Computed values

crystal	symmetry	case	functional	remark	result	measured
Sn3S2Se4	P3m1, trigonal	-	r²SCAN+D3(BJ)	-	electron effective mass 0.37 m0	-
Al4Sb3N	Cm, monoclinic	-	r2SCAN	-	volume 23.4 Å3/atom	-
HfTiN2O	I4mm, tetragonal	-	MACE-MPA-0 (machine-learned potential)	without LO-TO splitting	highest-frequency Γ mode without LO–TO splitting 653 cm⁻¹	-
L12 Pt3Pb	Pm-3m	-	revTPSS	-	volume 16.7 Å3/atom	volume 16.71 Å³/atom (diffraction)
LaCN2I	P21/m, monoclinic	-	PBEsol	-	G_H 37.84 GPa; aggregate Young's modulus Y (VRH) 96.49 GPa; ν_VRH 0.275; polycrystalline longitudinal sound velocity 4.640 km/s; transverse wave speed c_T in a polycrystalline solid 2.586 km/s	-
RbKNaRhH6	P3m1, trigonal	-	HSE06	-	theoretical E_g 4.46 eV	-
Ga7As6N	I-4m2, tetragonal	-	r2SCAN	-	formation energy -0.35 eV per atom	-
Sn2Si	P3m1, trigonal	-	r2SCAN	-	volume 29.8 Å3/atom	-
AlBP2	P3m1	+1.5% uniaxial strain along [1-100]	r2SCAN	-	frequency of the lowest Γ-point optical mode (negative values denote imaginary frequencies) 137.8 cm⁻¹; average lattice thermal conductivity at 300 K 50.83 W/mK; 300 K lattice thermal conductivity (LTC) transverse to the c axis 50.88 W/mK; c-axis lattice thermal conductivity at 300 K 50.71 W/mK; directionally averaged lattice thermal conductivity at 300 K without isotope scattering 51.46 W/mK	-
SrNiSO6	P312	-	LDA	without LO-TO splitting	highest-frequency Γ mode without LO–TO splitting 779 cm⁻¹	-
Hf4N2AsTe	P-6m2, hexagonal	at the lattice parameters of Hf4C2AsTe	r2SCAN	-	average distance from each atom to its closest neighbor 2.448 Å; average of the 6 shortest interatomic distances from the N site 2.313 Å	-
AgInSn2	P4/mmm	+6.75% shear strain between [100] and [001]	PBEsol	doubtful	elastic strain energy 2.032 meV/atom	-
Ti4S3O3	C2, monoclinic	-	LDA	-	magnetization M 0.00 Bohr magnetons per atom	-
Hf2TiInC	P4/mmm	-	PET-OMat-S (machine-learned potential)	-	single-crystal elastic constant C44 75.37 GPa; ν_VRH 0.270; polycrystalline longitudinal sound velocity 4.916 km/s; transverse wave speed c_T in a polycrystalline solid 2.760 km/s; Debye temperature (elastic) 352.9 K	-
Ti3PtB4	Pmmm	-	r²SCAN+SOC	-	D(E) averaged from about 0.2 eV below to about 0.2 eV above E_F 0.311 states/eV per atom	-
LiRbK2OI2	I4mm, tetragonal	-	PBEsol	-	volume 33.3 Å3/atom	-
Sc6Ga2N	Fm-3m, cubic	-	LDA (VWN)	-	D(E) averaged from about 0.2 eV below to about 0.2 eV above E_F 0.845 states/eV per atom	-
AcCuOTe	P4/nmm, tetragonal	(001) biaxial strain, ε_∥ = +2%, ε_⊥ = 0	r2SCAN	-	average distance from each atom to its closest neighbor 2.597 Å; minimum distance from Te to its nearest neighbors 2.685 Å; largest Te–ligand distance in the first coordination shell 2.685 Å	-
TiRe3S5Te3	P3m1, trigonal	-	HSE06+D3(BJ)	-	volume 18.9 Å3/atom	-
Ca5B3O9F	Cm, monoclinic	pressurized to 6 GPa	DD-RSH-CAM	-	theoretical E_g 8.72 eV	-
KBrCl2	R-3m	-	LDA	-	formation energy -1.29 eV per atom	-
CsO2F2	C2/m, monoclinic	at the lattice parameters of RbO2F2	PBEsol+D3(BJ)	-	D(E) averaged from about 0.2 eV below to about 0.2 eV above E_F 0.841 states/eV per atom	-
Ba2Sr2Cu	P4/mmm, tetragonal	-	r2SCAN	-	basal-plane resistivity due to electron-phonon scattering at 300 K 51.43 μΩ-cm; phonon resistivity ρ_ph parallel to c at T = 300 K 56.16 μΩ-cm; e-ph coupling constant 0.248; mean free path l_e of conduction electrons at 300 K 6.739 nm	-
SrZnO2	R-3m, rhombohedral	(0001) in-plane biaxial strain of -1.2%	rigid-ion Morse (force field)	doubtful: it relaxed to a cell whose proportions differ from the given one's by over 8%	elastic strain energy 1.182 meV/atom; avg. in-plane stress (+ = tension) -0.816 GPa	-